With GGA-PBE, we obtain for Ge₂Sc₂S₂Te₃ (Cm) a volume of 26.5 Å³ per atom.
With PBE+U, we obtain for RbFeHfF₇ (Cmcm) a volume of 15.3 Å³ per atom.
With GGA-PBEsol, we obtain for Ga2PN (R3m) a volume of 15.8 Å³ per atom.
With SevenNet-0 (machine-learned potential), we obtain for HfTiSnSiO8 (I-4m2) (at 8 GPa) a volume of 11.2 Å³ per atom.
Calculations on ZrO₂ (zirconium dioxide) (Fm3̄m) with r2SCAN+rVV10 yield a volume of 10.9 Å³ per atom. When it is measured, the volume is 10.99 Å³/atom (diffraction).
Calculations on ScSe (F-43m) with DFT-LDA yield a volume of 25.7 Å³ per atom. Experiment gives ScSe (Fm-3m) a volume of 20.09 Å³/atom (diffraction).
With GGA-PBEsol, we obtain for HfZr₂SnS₈ (I4̄) (pressure: 4 GPa) a volume of 19.5 Å³ per atom.
Calculations on TaW₂Mo (P2/m) with r2SCAN meta-GGA yield a volume of 16.2 Å³ per atom.